Compound	Space group	Case	Method	Remark	Result	experimental value
Ba3Ca	Pm-3m	-	LDA	doubtful: it includes the strain energy of another functional's geometry	ΔE (vs. P63/mmc phase) 18.12 meV atom⁻¹	-
Ni3Sb	P63/mmc	-	GGA-PBEsol	-	volume 12.4 Å^3/atom	Ni3Sb (Pmmn): volume 13.02 Å³/atom (diffraction)
Pb2TiHfO6	#123	-	MACE-MPA-0 (machine-learned potential)	-	wavenumber of the lowest-lying optical phonon at the Brillouin zone centre (negative if imaginary) -200.6 1/cm	-
Zr4S3Se3Te2	#6	-	PBE+D3(BJ)	-	ΔE_f -1.33 eV per atom	-
CuAu-ordered GaAlN2	-	-1% biaxial strain in the (001) plane	vdW-DF	-	wavenumber of the lowest-lying optical phonon at the Brillouin zone centre (negative if imaginary) 248.3 1/cm	-
Pb3ZrTi2O9	#25	-	r²SCAN	-	volume 13.6 Å^3/atom	-
B2 RuAl	Pm-3m	-1% biaxial strain in the (111) plane	GGA-PBEsol	-	volume 13.0 Å^3/atom	unstrained RuAl (Pm-3m): volume 13.39 Å³/atom (diffraction)
InGaSeTe	#69	+2.25% biaxial strain in the (001) plane	PET-MAD-S 1.6 (machine-learned potential)	-	strain energy 4.325 meV atom⁻¹; direction-averaged in-plane stress σ_ip (positive for tension) 1.031 GPa	-
SnSi4C5	P3m1	+1% uniaxial strain along [1-100]	GGA-PBEsol	-	mean lateral strain ε_lat -0.156 %	-
aluminum orthoniobate (AlNbO4)	#44	+3% biaxial strain in the (001) plane, other dimensions held	GGA-PBEsol	doubtful	electron band mass 3.71 m_0	-
CuSb2Au	Cmmm	-	GGA-PBE	-	density of states within about 0.2 eV of the Fermi energy 0.410 states/eV per atom	-
Mo3Ru3Co	#160	+3% biaxial strain in the (0001) plane, other dimensions held	GGA-PBEsol	-	density of states within about 0.2 eV of the Fermi energy 1.199 states/eV per atom; spin polarization around the Fermi energy -14.36 %; largest single-site spin moment (m_max) 1.030 Bohr magnetons; strain energy 47.21 meV atom⁻¹; direction-averaged in-plane stress σ_ip (positive for tension) 16.71 GPa	-
AuBe	Pm-3m	-	PET-OMat-S (machine-learned potential)	-	G_H 47.25 GPa; E_VRH 127.2 GPa; ΔE (vs. P213 phase) 44.53 meV atom⁻¹	-
4H-carborundum	#186	-	GGA-PBE	-	calculated band-gap energy 2.22 eV	band gap 3.26 eV (4H, indirect)
Zr2AsN2	#139	at 2 GPa	WC	-	density of states within about 0.2 eV of the Fermi energy 0.261 states/eV per atom	-
NbCrN2	P4/mmm	-	LDA	-	net magnetic moment μ 0.57 μB/atom	-